Simulation summary

r²SCAN predicts that Cr5BeB4 in P4/m, No. 83 has an E_f of -0.4 eV/atom.

r²SCAN gives Mn2Ir4ZnGa in P4/mmm, No. 123 a stabilization energy of the lowest collinear or noncollinear state relative to the ferromagnet of 95 meV per magnetic atom.

r²SCAN gives Pt2ZrAl in P63/mmc, No. 194 a net magnetization of 0.0 μB per atom.

GGA-PBE gives Li4BeO3 in C2221, No. 20 an E_f of -1.9 eV/atom.

DFT-LDA predicts that Pd4Pt3Cu4 in C2/m, No. 12 has a volumetric mass density of 14.36 g/cc and a density of states at the Fermi level of 0.93 per eV per atom.

r2SCAN+rVV10 predicts that caesium hexafluoroarsenate in R-3m, No. 166 has a net magnetization of 0.0 μB per atom.

r²SCAN gives Ca2MnCrO6 in P21/c, No. 14 an E_f of -2.7 eV/atom.

r2SCAN+rVV10 gives Li2CoI2Cl2 in Cmmm, No. 65 an E_f of -1.2 eV/atom.

In the lab, CaFeO3 (Pnma) shows an ordered moment of 3.5 μB (for Fe, the larger of two Fe moments, in a spiral model, at 15 K, by neutron diffraction, on a powder). r2SCAN+U predicts that orthorhombic calcium ferrate(IV) has a maximum local magnetic moment of 3.65 Bohr magnetons, a saturation magnetic polarisation Js of 0.87 T, a magnitude of the spin polarisation of the Fermi-level density of states of 100 % and an energy of the lowest non-ferromagnetic order relative to the ferromagnetic state of 15 meV per magnetic atom.

r²SCAN predicts that Hf3Pb in Pm-3m, No. 221 has a shear modulus of 51 GPa and an elastic modulus (E) of 132 GPa.

r2SCAN+U predicts that manganese fluosilicate in P312, No. 149 has a volumetric mass density of 3.62 g/cc and an energy above the convex hull of competing phases of 13 meV atom⁻¹.

r²SCAN gives LuYTaVO8 in C2 an average volume per atom of 12 Å³ per atom.

r2SCAN+D4 gives As4TeSeS3 in P-1, No. 2 a theoretical minimum vertical gap between the valence and conduction bands of 1.70 eV.

Experimentally, LiF (Fm-3m) has a band gap of 13.7 eV (single crystal, direct). r²SCAN predicts that lithium fluoride in P63/mmc, No. 194 has a theoretical band gap of 8.5 eV.

Experimentally, Bi4Si3O12 (I-43d) has an optical gap of 4.35 eV (single crystal, transmission cut-off wavelength). DD-r2SCANH with spin-orbit coupling predicts that eulytite (bismuth orthosilicate) has a theoretical band gap of 5.8 eV.

HSE gives RbPbCl2F in Amm2, No. 38 a theoretical minimum vertical gap between the valence and conduction bands of 3.69 eV, a volumetric mass density of 4.04 g/cc and an energy above the convex hull of competing phases of 42 meV atom⁻¹.

r2SCAN+U predicts that PbSb2O6-type SrSb2O6 in P-31m has a volumetric mass density of 5.42 g/cc and an energy above the convex hull of competing phases of -104 meV atom⁻¹.

r²SCAN predicts that BaRu4Sb12 in Im-3, No. 204 (spin-restricted) has an E_f of -0.4 eV/atom.

r2SCAN with spin-orbit coupling gives Ca2Hf3Ta2O13 in P1, No. 1 a valence-band-edge spin splitting calculated with r²SCAN of 9 meV, a r2SCAN Rashba coefficient αR at the valence band maximum of 0.06 eV Å, a fraction of the valence-band-edge spin texture along a single axis (r2SCAN) of 96 %, an overall single-axis fraction of the VBM spin texture (r2SCAN) of 96 % and a CBM spin splitting (r2SCAN) of 43 meV.

DFT-LDA gives BaHgAl in Pnma an E_f of -0.4 eV/atom.

r²SCAN predicts that K2NaAlAs2O6 in P-3m1, No. 164 has a volumetric mass density of 3.78 g/cc and a cohesive energy of 4.39 eV/atom.

HSE predicts that RbTaO3 in Pm-3m has a theoretical minimum vertical gap between the valence and conduction bands of 3.93 eV.

HSE gives KNiO2 in Cmcm a theoretical minimum vertical gap between the valence and conduction bands of 2.91 eV.

r²SCAN predicts that InPaF6 in P-6, No. 174 has an average volume per atom of 19 Å³ per atom.